Calculations on the (100) surface of Sr2ZrTiO6 [I4/m] (5.7 Å film) with r2SCAN yield a surface energy of 1.08 J m-2. Calculations on a neutral sulfur monovacancy (6-fold site) in a sheet of Li1 S4 Ta2 (28-atom cell) with RPBE yield a mean density of states in a window of roughly ±0.4 eV centred on E$_{F}$ of 0.379 states/eV per atom. Calculations on Al2PAs [P1] with PBE (remark: doubtful) yield an electron band mass of 0.32 mₑ. Calculations on the (010) Co1 Ni3 Pd2 surface [Amm2] (3.7 Å film) with r2SCAN yield a mean density of states in a window of roughly ±0.2 eV centred on E$_{F}$ of 0.952 states/eV per atom, a spin polarization near the Fermi level of -65.38 % and a largest single-site spin moment (m$_{max}$) of 2.193 μ_B. With HSE06@PBE, we obtain for Ge1 O8 Si3 [P-4] a calculated largest eigenvalue gap in the neighborhood of the Fermi level of 7.107 eV and a calculated gap between the highest occupied and lowest unoccupied levels of 7.107 eV. In experiments on As (R-3m), the work function is 4.72 eV (photoelectric). Calculations on a two-dimensional (2D) nanosheet of arsenolamprite (As) (2 layers) with LDA yield a vacuum work function of 4.32 eV. With LDA, we obtain for a sheet of MoS2 (remark: doubtful: it includes the strain energy of another functional's geometry) a heat of formation of -1.05 eV atom⁻¹. Calculations on Cd4 Mg1 O5 [Cm] with SevenNet-l3i5 (machine-learned potential) yield a cell volume per atom of 16.0 Å^3/atom. Calculations on a tungsten-for-tantalum substitution in Ba2 La1 O6 Ta1 [R-3] (1 in 4) with PBEsol yield a lattice parameter a of 6.112 Å, a c of 14.65 Å, a mean distance between the dopant and its 6 nearest neighbours of 1.958 Å and a change in average atomic volume of -0.389 %. Experiment gives Ti (P63/mmc) a volume of 17.64 Å³/atom (diffraction). Calculations on Ti [Fm-3m] with r2SCAN yield a cell volume per atom of 17.4 Å^3/atom. Calculations on Sn substituting for Al (site 2 of 3) in HAl5O8 [P63mc] (1 in 10) with r2SCAN yield a total spin magnetic moment of the cell of 0.938 μ_B. With PBEsol, we obtain for the (010) Al1 Ga1 Li2 O4 surface [C2/m] (4.3 Å film) an ionization energy of 5.37 eV. With PBEsol, we obtain for the (010) Nb1 W4 surface [Fmmm] (4.5 Å film) an average nearest-neighbor distance of 2.595 Å, a slab thickness between the outermost nuclei of 2.339 Å and a separation of the closest pair of atoms of 2.554 Å. With PBE, we obtain for N1 Se1 Ta1 [P4/nmm] a cell volume per atom of 14.0 Å^3/atom. With MACE-MPA-0 (machine-learned potential), we obtain for a carbon-for-germanium substitution (site 4 of 4) in Ge2 Si5 [Imm2] (1 in 8) a substitutional energy of 1.51 eV. With rev-vdW-DF2, we obtain for C1 N3 Zr4 [Pm-3m] an energy relative to the composition-weighted average of ZrN and ZrC in their Fm-3m forms of -27.50 meV atom⁻¹. With PBEsol, we obtain for the (010) In1 Sn1 surface [C2/m] (8.2 Å film) (remark: doubtful: the k-mesh, or the interpolation on it, may be too coarse) a mean density of states in a window of roughly ±0.2 eV centred on E$_{F}$ of 0.584 states/eV per atom. Calculations on the (11-20) As1 Ga1 In1 P1 surface [R3m] (10.4 Å film) with HSE06@PBE yield a calculated VBM–CBM gap of 1.57 eV. With PBEsol, we obtain for Be3 Cd2 Mg3 S8 [Cmm2] an electron band mass of 0.26 mₑ. Calculations on C1 Hf1 N1 Ti1 [P4/mmm] (under +0.5% of biaxial strain in the (001) plane (on the ordered crystal's own axes)) with PBE yield a lattice parameter a of 3.153 Å and a c of 4.490 Å. Calculations on BaCuNiAs2 [I-4m2] with PBE yield a cell volume per atom of 20.7 Å^3/atom. With LDA, we obtain for the (11-20) surface of GaAl4As5 [R3m] (4.1 Å film) an E$_{vac}$ − E$_{CBM}$ of 3.79 eV. Calculations on the (110) Ge1 Sn1 surface [F-43m] (6.6 Å film, hydrogen-capped) with PBE yield an ionization energy of 4.67 eV. Calculations on a neutral native bismuth interstitial in half-Heusler YPtBi (24-atom cell, from the pure elements) with PET-OMat-S+D3(BJ) (machine-learned potential) yield an E$_{form}$ of 3.56 eV. With PBE+D3, we obtain for Cs1 K1 Te3 [Cmc2$_{1}$] a calculated VBM–CBM gap of 0.44 eV. With PBE+D3(BJ), we obtain for a neutral zirconium monovacancy in Br3 Zr1 [P6$_{3}$/mcm] (24-atom cell) (remark: doubtful: the average over energy may be far from the value at the Fermi level itself, and can even change the other way) a mean density of states in a window of roughly ±0.4 eV centred on E$_{F}$ of 0.025 states/eV per atom. Calculations on a two-dimensional (2D) nanosheet of Ga2 Ge1 Te4 [R3m] (2 layers) with rVV10 (remark: doubtful) yield a cleavage energy of 0.43 J m-2. With MACE-MPA-0 (machine-learned potential), we obtain for a neutral iridium monovacancy in Ir1 O3 Sr1 [Cmcm] (30-atom cell, from the pure elements) an E$_{form}$ of 1.53 eV. Calculations on O2 V1 [I4$_{1}$/amd] with LDA yield a magnetic moment per atom of 0.31 μB/atom. Calculations on a neutral tantalum-on-silver antisite (next to 4 Ag, 6 Al, 2 Ta and 2 Ti) in Ag3 Al3 Ta1 Ti1 [Pmm2] (32-atom cell) with PBEsol yield a mean radial shift ⟨Δr⟩ of the defect's first neighbours (negative if inward) of -0.005 Å and a largest displacement magnitude among host-lattice atoms of 0.134 Å. With HSE06, we obtain for the (11-20) Ge4 Si1 Sn1 surface [P3m1] (8.3 Å film, hydrogen-capped) a calculated VBM–CBM gap of 1.53 eV. With PBEsol, we obtain for Cu1 Ni2 Zn1 [Fm-3m] a cell volume per atom of 11.1 Å^3/atom.